Simulation summary

Cd<sub>2</sub>GeSiBi<sub>4</sub> [I-4]
functional: SOGGA
volume per atom: 33.2 A^3/atom

Pd3In [Pm-3m]
functional: PET-OMAD-S (machine-learned potential)
volume per atom: 15.6 A^3/atom

ZnMgSi [F-43m]
functional: r²SCAN
volume per atom: 17.6 A^3/atom

AlNb<sub>5</sub> [Cmmm]
functional: GGA-PBEsol
volume per atom: 17.2 A^3/atom

Pb3STe2 [I4/mmm]
functional: PET-MAD-S 1.6 (machine-learned potential)
volume per atom: 32.4 A^3/atom

MgCdPd3Si [R3m]
functional: BEEF-vdW
volume per atom: 16.9 A^3/atom

CuCoZnGa [F-43m]
functional: AM05
volume per atom: 12.0 A^3/atom

TaWSe3S [Pm]
functional: rVV10
volume per atom: 21.3 A^3/atom

sodium azide (NaN<sub>3</sub>) [R-3m], initialized in the R3m phase
functional: HSE
volume per atom: 14.9 A^3/atom

ZnKAs [P-6m2]
functional: HSE
volume per atom: 27.0 A^3/atom
lab value: ZnKAs (P63/mmc): volume 26.43 Å³/atom (diffraction)

WTa [P2<sub>1</sub>/m]
functional: LAK
volume per atom: 17.6 A^3/atom

CoMo<sub>2</sub>Ti [Imm2]
functional: r²SCAN
volume per atom: 14.6 A^3/atom